beryllium monoxide (Fm-3m) by GW (G0W0 from HSE06) → theoretical VBM–CBM gap 11.46 eV; vs measured: BeO (wurtzite, P63mc): band gap = 10.6 eV
Sc2GaAlN4 (P3m1) by PET-OMAD-S (machine-learned potential) → heat of formation -1.35 eV per atom
NiAs-type titanium(II) selenide by DFT-LDA → lowest optical phonon frequency at Γ (imaginary shown as negative) 179.3 cm-1
AlIn2BAs4 (Amm2), at a pressure of 4 GPa by r²SCAN → cell volume per atom 21.9 Å³/atom